Computed values

Compound; Space group; Functional; Result; experiment
LuCd2NbO6; P2_1/c; HSE06; "computed least direct gap 4.17 eV; density 7.79 g/cm³; energy above competing phases 42 meV/atom"; -
WNBr3; P-1; r2SCAN+rVV10; computed least direct gap 1.59 eV; -
AgCoSeCl; I2_12_12_1; r2SCANh; "computed least direct gap 2.60 eV; density 4.72 g/cm³"; -
ZnBeS2; F-43m; HSE06; computed least direct gap 3.71 eV; -
K2NaIF2; P21/m; HSE06; computed least direct gap 4.54 eV; -
trilithium phosphide; Fm-3m; HSE06; computed least direct gap 4.17 eV; -
Ni5Te2O12; R3; r2SCAN+U; computed least direct gap 0.60 eV; -
rock-salt rubidium iodide; Fm-3m; PBE; computed least direct gap 3.78 eV; band gap = 6.1 eV (rocksalt)
CsIF4; I4/mcm; PBE; computed least direct gap 3.12 eV; -
Mg2ZnN2; Pnnm; HSE06; "computed least direct gap 2.42 eV; density 3.63 g/cm³"; -
Rb4TeBr2; R-3m; HSE06; computed least direct gap 2.96 eV; -
AgAsF6; Fm-3m; HSE06; computed least direct gap 4.07 eV; -